[r²SCAN+rVV10] BrHHfTe [R3m]: Br quadrupolar coupling magnitude = 41.2 MHz, frequency of the uppermost Br NQR line = 20.6 MHz
[DFT (r2SCAN)] Ca3Pd2Ag3 [P-62m]: Pd quadrupolar coupling magnitude = 166 MHz, frequency of the uppermost Pd NQR line = 49.7 MHz, EFG Vzz (Ag) = 11.4 ×10²¹ V/m², ηQ(Ag) = 0.54
[DFT (r2SCAN)] BiVO₄ (bismuth vanadate) [C2/c]: V quadrupolar coupling magnitude = 2.83 MHz, frequency of the uppermost V NQR line = 0.578 MHz [expt.: quadrupole coupling 4.97 MHz (for V, for ⁵¹V, by solid-state nuclear magnetic resonance, on a polycrystal)]
[DFT (r2SCAN)] HKO₆PV [Pbca]: V quadrupolar coupling magnitude = 7.19 MHz, frequency of the uppermost V NQR line = 1.51 MHz, EFG Vzz (H) = 2.17 ×10²¹ V/m², ηQ(H) = 0.13, H quadrupolar coupling magnitude = 0.150 MHz, frequency of the uppermost H NQR line = 0.117 MHz
[r²SCAN+U] CaMnO₁₂P₃Ti [Cc]: Mn quadrupolar coupling magnitude = 52.4 MHz, frequency of the uppermost Mn NQR line = 13.9 MHz, EFG Vzz (Ti) = -0.72 ×10²¹ V/m², ηQ(Ti) = 0.42, Ti quadrupolar coupling magnitude = 4.30 MHz, frequency of the uppermost Ti NQR line = 0.905 MHz
[DFT (r2SCAN)] ScHfSe3 [C2/m]: Hf quadrupolar coupling magnitude = 481 MHz, frequency of the uppermost Hf NQR line = 102 MHz
[DFT (r2SCAN)] Hf₂InZn₂ [P4/mbm]: Zn quadrupolar coupling magnitude = 6.89 MHz, frequency of the uppermost Zn NQR line = 1.92 MHz, EFG Vzz (In) = 4.51 ×10²¹ V/m², ηQ(In) = 0.00, In quadrupolar coupling magnitude = 84.3 MHz, frequency of the uppermost In NQR line = 14.0 MHz
[DFT (r2SCAN)] Al₃Pd₂Sm [P6/mmm]: Al quadrupolar coupling magnitude = 6.82 MHz, frequency of the uppermost Al NQR line = 1.97 MHz